First-principles data

A (110)-oriented surface of Ca3AgIn2 [P4/mmm] (13.1 Å film) was studied in HSE06, where its calculated bandgap energy equals 0.00 eV.
A (010)-oriented surface of HgZnSeTe [Pmn2_1] (8.7 Å film) was studied in HSE06, where its calculated bandgap energy equals 1.69 eV.
A (110)-oriented surface of Nb5Mo4Cu [P4/mmm] (9.1 Å film) was studied in HSE12s, where its calculated bandgap energy equals 0.00 eV.
Within SOGGA, La2Co [R-3m] is found to have a calculated bandgap energy of 0.00 eV.
YNiGeSi [Cmcm] was studied in r²SCAN, where its calculated bandgap energy equals 0.00 eV.
In the lab, bulk ZrIrSi (Pnma) shows a band gap of 0 eV (a metal, no gap). Within r²SCAN, a (100)-oriented surface of ZrIrSi [Pnma] (13.0 Å film) is found to have a calculated bandgap energy of 0.00 eV.
Within AM05, the (10-10) surface of La3In2Ge [P-3m1] (9.3 Å film) is found to have a calculated bandgap energy of 0.00 eV.
A (11-20)-oriented surface of SnC [R-3m] (3.5 Å film) was studied in r²SCAN, where its calculated bandgap energy equals 0.00 eV.
Within rVV10+SOC, a (110)-oriented surface of MgNbCo2 [Fm-3m] (4.2 Å film) is found to have a calculated bandgap energy of 0.00 eV.
Within r²SCAN, a (001)-oriented surface of WSTe [F-43m] (15.2 Å film) is found to have a calculated bandgap energy of 0.00 eV.
Within HSE06, a (11-20) film of AlB2 (about 8 Å thick) is found to have a calculated bandgap energy of 0.00 eV.
K3NaO2 [P-3m1] was studied in B3PW91, where its calculated bandgap energy equals 1.86 eV.